Simulation summary

We ran HSE on beryllium diphosphide (space group I-42d, #122) and found that its volume is 14.1 Å³/atom.

We ran vdW-DF-cx on Ag4Sn (space group R-3m) and found that its volume is 18.5 Å³/atom.

In the lab, HfSi (Pnma) shows a volume of 16.97 Å³/atom (diffraction). We ran HSE on hafnium monosilicide (space group F-43m, #216) and found that its volume is 27.9 Å³/atom.

When K2NaSbSe2S2 (space group Fmm2) is calculated with r²SCAN+rVV10, the volume is 27.6 Å³/atom.